DFT results

formula & space group & system & functional & remark & result & observed \\
\hline
rutile-type RuO2 & - & - & WC & - & D(E) averaged from about 0.4 eV below to about 0.4 eV above EF 0.693 states/eV per atom & - \\
delafossite CuInO2 & - & - & r²SCAN & - & cell volume per atom 13.7 Å³/atom & volume = 13.60 Å³/atom (diffraction) \\
ordered CaHf0.5Ti0.5Sb2 & P21/m & 2 + 2 superlattice & r²SCAN & - & D(E) averaged from about 0.4 eV below to about 0.4 eV above EF 0.319 states/eV per atom & - \\
LiLuPdSi (lithium lutetium palladium silicide) & F-43m & - & DFT-LDA & doubtful: it includes the strain energy of another functional's geometry & ΔEf -0.76 eV per atom & - \\
YRu3Ni2 & P6/mmm & - & MS-B86bl & - & D(E) averaged from about 0.4 eV below to about 0.4 eV above EF 1.100 states/eV per atom & - \\
Ag2SnAsSe2S2 & P1 & 2 + 2 superlattice & PET-OMAD-S (machine-learned potential) & - & cell volume per atom 20.6 Å³/atom & - \\
MnFe2Si & P4/mmm & - & r²SCAN & doubtful & cell volume per atom 11.8 Å³/atom & MnFe2Si (Fm-3m): volume = 10.92 Å³/atom (diffraction) \\
tetragonal SiS2 & I-42d & - & GGA-PBEsol & - & theoretical VBM–CBM gap 2.91 eV & - \\
RbCsKCu3P2 & R-3m & 2 + 2 superlattice & r²SCAN & - & me* 0.48 m_0 & - \\
AgLaPt2Al2 intermetallic & P-3m1 & - & N12 & - & ΔEf -0.84 eV per atom & - \\
NbRuCoPt intermetallic & Pmmm & - & RPA@r2SCAN & - & ΔEf -0.37 eV per atom & - \\
Na2ZnFeF6 (sodium zinc iron fluoride) & C2/m & 1 + 1 superlattice & HSE & - & theoretical VBM–CBM gap 3.14 eV & - \\
OsRuN4 (osmium ruthenium nitride) & P2/m & 1 + 1 superlattice & r²SCAN & - & D(E) averaged from about 0.4 eV below to about 0.4 eV above EF 0.389 states/eV per atom; Hill-averaged shear modulus GH 211.1 GPa; aggregate Young's modulus Y (VRH) 527.3 GPa; Poisson's ratio νH in the Hill approximation 0.249; polycrystalline longitudinal sound velocity 7.693 km s⁻¹; speed of sound (shear waves, polycrystal) 4.447 km s⁻¹ & - \\
Al2Se3 & Imm2 & - & r²SCAN & - & ΔEf -1.00 eV per atom & Al2Se3 (phase not stated): formation enthalpy = -135 kcal/mol (298 K) \\
AgGaSeS & Pmm2 & 1 + 1 superlattice & SevenNet-0+D3(BJ) (machine-learned potential) & - & cell volume per atom 22.8 Å³/atom & - \\
Ta4Mn3Fe intermetallic & Pmmm & - & PBEsol+DMFT & - & maximum dynamically screened moment of a d shell in the paramagnetic state 0.644 μ_B; largest instantaneous d-shell magnetic moment 1.769 μ_B; m*/m_band 1.520 & - \\